Compound	Space group	System	measured	Method	Remark	Result
PtLi2H6	Fm-3m	-2% uniaxial strain along [110]	-	DFT (r2SCAN)	-	E_strain 0.644 meV per atom; stress along the uniaxial loading direction (positive for tension) -1.394 GPa
Ga5In3Sb5As3	Pmm2	+1.5% biaxial strain in the (100) plane	-	DFT-PBEsol	-	mean atomic volume 29 Å^3/atom
rutile PbO2	-	+1.5% shear strain between [001] and [110]	-	DFT (r2SCAN)	-	E_strain 0.485 meV per atom; shear stress τ 0.711 GPa
ZnAg2SiSSe3	Cm	Cm order with 50% unlike pairs	-	DFT (r2SCAN)	-	E − E(Cm order, 67% unlike pairs) -20.67 meV per atom
Ca2AsN3	Cmc2_1	-	-	DFT (r2SCAN)	-	mean atomic volume 15 Å^3/atom
L10 RhV	-	+2.25% shear strain between [110] and [001]	-	DFT (r2SCAN)	-	average nearest-neighbor distance ⟨d_NN⟩ 2.612 Å; minimum first-shell distance around Rh 2.612 Å; longest Rh–X distance (X = first-shell neighbor) 2.719 Å
Hg3Zn3Se5Te	P3m1	-	-	SG4	without LO-TO splitting	highest phonon wavenumber at q = 0 (without LO–TO splitting) 223 cm⁻¹
GaZr4Si	I422	at 1.5 GPa	-	DFT (r2SCAN)	-	mean atomic volume 20 Å^3/atom
Mn5B2	C2/c	+3% uniaxial strain along [010]	-	HSE12s	doubtful: the result may owe much to the strain of another method's geometry	density of states N(E) averaged over approximately E_F ± 0.4 eV 0.324 states/eV per atom; spin polarisation in the vicinity of the Fermi level -31.23 %; largest on-site spin moment 3.432 Bohr magnetons
MoP2	C2/m	+1.2% uniaxial strain along [001]	-	PET-OMat-S (machine-learned potential)	-	E_strain 1.872 meV per atom; stress along the uniaxial loading direction (positive for tension) 3.229 GPa
ZnSn2CdO4	Imm2	-	-	r2SCAN+D3(BJ)	-	directional harmonic mean hole mass ⟨1/m_h*⟩⁻¹ 0.623 m₀
CuAgSeO4	I-4	-	-	MACE-MPA-0 (machine-learned potential)	doubtful: it relaxed to a cell whose proportions differ from the given one's by over 8%	mean atomic volume 16 Å^3/atom
Ca2FeRu3Si2P2	Cm	-	-	DFT (r2SCAN)	-	theoretical band gap 0.0 eV
Ga6Os6Mn	Immm	-	-	DFT-PBEsol	doubtful: it relaxed to a cell whose proportions differ from the given one's by over 8%	mean atomic volume 16 Å^3/atom
LiPdV2	P4/mmm	-	-	hybrid DFT (HSE06)	-	theoretical band gap 0.0 eV
Cr3W6Re2	C2/m	-	-	rVV10	doubtful: it includes the strain energy of another functional's geometry	ΔE_f 0.1 eV atom⁻¹
SiO2	P6_322	-	-	mBJ	-	median photon energy of the optical transitions 17.69 eV
AuLaCaSSe2	Cmcm	at 6 GPa	-	PET-OMat-S (machine-learned potential)	-	mean atomic volume 23 Å^3/atom
C12H4I4O2S4	P-1	-	a = 7.1, b = 7.729, c = 9.751 Å (single crystal, 300 K, synchrotron single-crystal X-ray diffraction, on the paper's own axes)	r2SCAN+D3(BJ)	-	a 6.901 Å; b lattice parameter 7.515 Å; unit cell dimension c 9.765 Å; density 3.092 g/cm³; average nearest-neighbor distance ⟨d_NN⟩ 1.426 Å
Al3NiPt2Hf3	P-62m	-	-	DFT (LDA)	-	density of states N(E) averaged over approximately E_F ± 0.2 eV 0.296 states/eV per atom
Co5Ge	P-3m1	-	-	hybrid DFT (HSE06)	-	mean atomic volume 12 Å^3/atom
PbGeBr4	C2/m	-	-	r2SCAN+rVV10+SOC	-	directional harmonic mean hole mass ⟨1/m_h*⟩⁻¹ 1.123 m₀; E − E(C2) 9.56 meV per atom
C4H12I2CuN20	P4nc	-	-	PBEsol+DMFT	-	largest persistent d-electron local moment in the paramagnet 0.727 Bohr magnetons; largest instantaneous d-shell moment m_inst 0.874 Bohr magnetons
Ga2Co2Ir2MnHf	P-4m2	-	-	PET-OMat-S (machine-learned potential)	-	ΔE_f -0.5 eV atom⁻¹